* trigonal selenium (space group P3$_{2}$21, trigonal), at a pressure of 2 GPa: PBE+D3 (remark: without LO-TO splitting) highest-frequency Γ mode without LO–TO splitting 202 cm-1; vs experiment: Se (trigonal, P3121) at ambient pressure: highest zone-centre phonon 237 cm⁻¹ (A1 mode, Raman scattering)
* marcasite iron(II) disulfide, +2% biaxial strain parallel to (001), zero out-of-plane strain: DFT (LDA) (remark: without LO-TO splitting) highest-frequency Γ mode without LO–TO splitting 462 cm-1; vs experiment: unstrained FeS2 (Pnnm): highest zone-centre phonon 455 cm⁻¹ (Raman scattering)
* NaLiTiMoO$_{6}$ (space group R3, rhombohedral): DFT-PBEsol (remark: without LO-TO splitting) highest-frequency Γ mode without LO–TO splitting 892 cm-1
* Ba$_{2}$LaTaO$_{6}$ (space group R$\bar{3}$, rhombohedral): PET-OMAD-S (machine-learned potential) (remark: without LO-TO splitting) highest-frequency Γ mode without LO–TO splitting 744 cm-1